monoclinic HfSn<sub>3</sub>O<sub>8</sub> in Pm (+0.8% strain applied along the [100] axis) was studied in PBE0, where its computed lowest direct band-gap energy E<sub>dir</sub> equals 4.707 eV.
Ba3TiO5 in I4/mcm was studied in LDA+U, where its computed lowest direct band-gap energy E<sub>dir</sub> equals 2.433 eV.
Within GW (G₀W₀@PBE), rhombohedral NaLiNb<sub>2</sub>O<sub>6</sub> in R3 is found to have a computed lowest direct band-gap energy E<sub>dir</sub> of 4.668 eV.
Within HSE06@PBE, orthorhombic MgGaAlO<sub>4</sub> in Imma ((001) in-plane biaxial strain of -1.5%) is found to have a computed lowest direct band-gap energy E<sub>dir</sub> of 5.879 eV.
hexagonal MgS in P6<sub>3</sub>mc was studied in PBE0@PBE, where its computed lowest direct band-gap energy E<sub>dir</sub> equals 5.199 eV.
Within HSE06@PBE, tetragonal SnGeO<sub>4</sub> in P-42<sub>1</sub>m ([001], [110] shear strain component = +4.5%) is found to have a computed lowest direct band-gap energy E<sub>dir</sub> of 2.771 eV.
rhombohedral BaTiO3 in R3m was studied in r2SCAN meta-GGA, where its computed lowest direct band-gap energy E<sub>dir</sub> equals 3.089 eV. When BaTiO3 (tetragonal, P4mm) is measured, the smallest direct gap is 3.13 eV (single crystal, 298 K, from k^2 extrapolation, optical absorption edge).
Within GW (G₀W₀@PBE), hexagonal LaCl3 in P63/m (-2.4% biaxial strain in the (0001) plane) is found to have a computed lowest direct band-gap energy E<sub>dir</sub> of 7.195 eV. When unstrained LaCl3 (P63/m) is measured, the band gap is 7.0 eV.
A 2D sheet of InGaSSe (under an in-plane biaxial strain of +1.5%) was studied in HSE06 hybrid DFT, where its computed lowest direct band-gap energy E<sub>dir</sub> equals 2.438 eV.
Within HSE06@PBE, BiSeI in Pnma (on the lattice of BiSI) is found to have a computed lowest direct band-gap energy E<sub>dir</sub> of 2.172 eV. Experiment gives BiSeI (Pnma) a smallest direct gap of 1.39 eV (film, room-temperature photoluminescence peak).
cubic RbBr in Fm-3m (in the unit cell of KBr) was studied in GW (G₀W₀@PBE), where its computed lowest direct band-gap energy E<sub>dir</sub> equals 6.928 eV. Experiment gives unstrained RbBr (rocksalt, Fm-3m) a band gap of 7.4 eV.
α-SnSe in Pnma was studied in GLLB-SC, where its computed lowest direct band-gap energy E<sub>dir</sub> equals 1.234 eV. Measurements on SnSe (Pnma) find a smallest direct gap of 1.2 eV (orthorhombic, 300 K).
rhombohedral Pb<sub>2</sub>SSe in R-3m was studied in HSE06 hybrid DFT, where its computed lowest direct band-gap energy E<sub>dir</sub> equals 0.952 eV. Experiment gives PbS0.5Se0.5 (alloy, Fm-3m) a band gap of 0.33 eV (300 K).
Within GGA-PBEsol, monoclinic Na<sub>2</sub>LaLuS<sub>4</sub> in C2/m is found to have a computed lowest direct band-gap energy E<sub>dir</sub> of 2.399 eV.
Within mBJ, Mg2ZnO3 in Pmmm (at 3 GPa) is found to have a computed lowest direct band-gap energy E<sub>dir</sub> of 4.647 eV.
Within GGA-PBEsol, Sc2GaAlO6 in R3 (+1.5% biaxial strain in the (0001) plane) is found to have a computed lowest direct band-gap energy E<sub>dir</sub> of 4.433 eV.